How well do first-principles methods describe low-temperature Ru2Ge3?

Density
- calculated, DFT-LDA: 9.51 g/cm³
- calculated, r2SCAN meta-GGA: 9.19 g/cm³
- calculated, HSE06 hybrid DFT: 9.34 g/cm³
- calculated, r2SCAN+rVV10: 9.27 g/cm³
- lab: 9.23 g/cm³ (orthorhombic)

Band gap
- calculated, HSE06 hybrid DFT: 0.87 eV
- calculated, r2SCAN meta-GGA: 0.53 eV
- calculated, DD-r2SCANH with spin-orbit coupling: 0.70 eV
- calculated, r2SCAN+rVV10: 0.54 eV
- calculated, DFT-LDA: 0.40 eV
- lab: 0.52 eV (low-temperature, thermal gap)

Volume
- calculated, r2SCAN meta-GGA: 15.18 Å³/atom
- calculated, HSE06 hybrid DFT: 14.94 Å³/atom
- calculated, r2SCAN+rVV10: 15.05 Å³/atom
- calculated, DFT-LDA: 14.67 Å³/atom
- lab: 15.11 Å³/atom (diffraction)
- lab: 14.68 Å³/atom (diffraction)

Debye temperature
- calculated, r2SCAN meta-GGA: 451 K
- lab: 435 K (room-temperature modification, 1.5 to 5 K, calorimetric, heat capacity)